{"formula": "W5Mo2", "sg": "Fmmm", "case": "+1.2% uniaxial strain along [010]", "xc": "GGA-PBEsol", "density of states within about 0.2 eV of the Fermi level [states/eV per atom]": 0.528, "energy relative to the unstrained cell [meV/atom]": 2.436, "uniaxial stress, positive in tension [GPa]": 4.248}
{"formula": "InGaSeTe", "sg": "R3m", "case": "+2.4% biaxial strain in the (0001) plane, other dimensions held", "xc": "PET-OMat-S+D3(BJ) (machine-learned potential)", "energy relative to the unstrained cell [meV/atom]": 9.147, "mean in-plane stress, positive in tension [GPa]": 1.940}
{"formula": "NaGd₃GeS₇", "sg": "P6₃", "xc": "PBE+U", "volume [Å³ per atom]": 21.5}
{"formula": "LaRu₂Ge₂", "sg": "I4/mmm", "case": "on the lattice of HoRu2Ge2", "xc": "GGA-PBEsol", "density of states within about 0.2 eV of the Fermi level [states/eV per atom]": 0.460}
{"formula": "silicon-II", "case": "-2.4% uniaxial strain along [110]", "xc": "GFN1-xTB (tight binding)", "computed band gap [eV]": 0.00, "measured": "unstrained Si (α): band gap = 1.1 eV"}
{"formula": "InGaTe2", "case": "sheet", "xc": "GGA-PBEsol", "remark": "doubtful", "electron affinity [eV]": 3.97}
{"formula": "Sb₂AsPS₈", "case": "sheet", "xc": "r2SCAN+D4", "ionization potential [eV]": 5.80}
{"formula": "Cs₂CuAsBr₆", "sg": "P4/mmm", "case": "at 3 GPa", "xc": "GGA-PBEsol", "remark": "doubtful", "density of states within about 0.2 eV of the Fermi level [states/eV per atom]": 0.168}
{"formula": "ZrPtS₄", "sg": "P2/m", "xc": "PBE+rVV10L", "mean electron effective mass [electron masses]": 0.45}
{"formula": "zinc telluride", "case": "+3.6% biaxial strain in the (001) plane", "xc": "r²SCAN", "volume [Å³ per atom]": 29.2, "measured": "unstrained ZnTe (F-43m): volume = 28.22 Å³/atom (diffraction)"}
{"formula": "Li₂PdFeF₇", "sg": "Imma", "xc": "PBE+U", "net magnetic moment [μB per atom]": 0.27}
{"formula": "Ti₂WSi₂Ge₄", "sg": "C2", "xc": "r²SCAN", "shortest distance from W to its first shell of neighbours [Å]": 2.604, "longest distance from W to its first shell of neighbours [Å]": 2.800}